Simulation summary

Crystal, Symmetry, System, Theory, Remark, Result, experiment
BaLa2Ni, R3m, -, DFT-r2SCAN, without LO-TO splitting, top optical phonon 143 cm-1, -
Gd3 Mg1 O1, Pm-3m, -, DFT-PBEsol, not the ground state, energy of formation -1.23 eV/atom, -
ε-Fe2N-type V2C, -, -, AM05, -, lowest optical phonon at the zone centre (negative if imaginary) 189.1 cm⁻¹, -
Hg4 S3 Te1, R3m, -, vdW-DF2, -, energy of formation 0.01 eV/atom, -
CaGe2Zn2, I4/mmm, -, r2SCAN+SOC, -, volume 19.2 Å³/atom, volume 19.23 Å³/atom (diffraction)
Ag4 V3, P6/mmm, -, DFT-r2SCAN, "doubtful: the average over energy may be far from the value at the Fermi level itself, and can even change the other way", density of states within about 0.2 eV of the Fermi level 0.662 states/eV per atom, -
Zr2PtCuAl4, Amm2, -, DFT-r2SCAN, -, electron-phonon coupling constant λ 0.414; electrons' mean free path at 300 K 5.113 nm, -
In3 S6 Sb2 Y1, Cm, -, DFT-r2SCAN, doubtful, mean electron mass 0.44 m_e, -
Ge2 Sc1, Cmcm, +1.2% strain applied along the [001] axis, PBEsol+SOC, -, density of states within about 0.2 eV of the Fermi level 0.406 states/eV per atom, -
O1 Ti1 Y1, P4/nmm, -, PBEsol+DMFT, -, largest lasting moment of a d shell in the paramagnet 0.377 μB; largest instantaneous moment of a d shell 1.655 μB; mass enhancement of the quasiparticles 1.387, -
Al2 As5 In3, R3m, at 4 GPa, SevenNet-l3i5+D3(BJ) (machine-learned potential), without LO-TO splitting, top optical phonon 365 cm-1, -
Al3 Cu2, P-3m1, keeping the Ru2Al3 lattice, optPBE-vdW, -, density of states within about 0.2 eV of the Fermi level 0.327 states/eV per atom, -
Ag1 Al2 Au1 S4, I-4, -, DFT-HSE06, doubtful: the cell and its end members may not have kept one structure, energy of mixing from AgAlS2 and AuAlS2 in the I-42d structure -0.395 meV/atom, -
Ag1 Al3 Si2 Y3, P-62m, -, DFT-r2SCAN, doubtful, density of states within about 0.2 eV of the Fermi level 0.468 states/eV per atom, -
V3S5Se, Cm, -, rVV10, -, energy of formation -0.93 eV/atom, -
rutile SnO2, P42/mnm, +1.2% biaxial strain in the (110) plane, PET-OMat-S (machine-learned potential), -, volume 12.9 Å³/atom, unstrained SnO2 (P42/mnm): volume 11.91 Å³/atom (diffraction)